Calculated properties

Al<sub>2</sub>SeO<sub>6</sub> in P4<sub>2</sub>/mnm, tetragonal
functional: r2SCAN+rVV10
shear modulus: 158 GPa
Young's modulus: 387 GPa

Ba<sub>4</sub>AlSi<sub>3</sub> in Pmm2, orthorhombic
functional: r2SCAN
volume: 33.2 Å³ per atom

antiperovskite Ti<sub>3</sub>AlN
functional: r2SCAN
energy of formation: -1.03 eV per atom

Ba<sub>2</sub>BiInS<sub>5</sub> in Cmc2<sub>1</sub>, orthorhombic
functional: r2SCAN+rVV10
shear modulus: 23 GPa
Young's modulus: 60 GPa

ordered BiSe<sub>0.5</sub>S<sub>2.5</sub> in Cmcm, orthorhombic
functional: r2SCAN+rVV10
density: 4.59 g/cm³
energy above competing phases: 209 meV/atom
cohesive energy: 2.97 eV/atom

wurtzite GaAs in P6<sub>3</sub>mc, hexagonal
functional: HSE06+D3
volume: 22.1 Å³ per atom
experiment: GaAs (F-43m): volume 22.59 Å³/atom (diffraction)

Hg8Cd7PdO16 in C2/m
functional: HSE06
net moment: 0.06 μB per atom

β-PbO in Pbcm, orthorhombic, Au on the Pb site
functional: the study of a defect (r2SCAN+rVV10, along one configuration coordinate)
width of the defect's emission band at half its height, at 300 K: 0.58 eV
defect's Huang-Rhys factor: 37.3

BaSrMgWO<sub>6</sub> in F-43m, cubic
functional: r2SCAN (on a learned potential's structures, which DFT didn't relax again where its forces were small, with any size correction from that potential's own relaxations)
migration barrier for interstitial H along the easiest path: 0.703 eV

Ag<sub>2</sub>Zn<sub>2</sub>Al(20-1) surface in C2/c, monoclinic
functional: r2SCAN
remark: on (20−1), nearest to Al
barrier to splitting gaseous CO2 in r2SCAN: 0.469 eV

MgHgS2 in P-4m2, (001) surface
functional: band alignment in G0W0 (on r2SCAN's bands)
ionisation energy by G0W0: 7.12 eV
electron affinity by G0W0 at the most stable face: 4.67 eV

CdGa<sub>4</sub>Sb<sub>4</sub>Te in R3m, rhombohedral
functional: HSE06+D3
volume: 28.7 Å³ per atom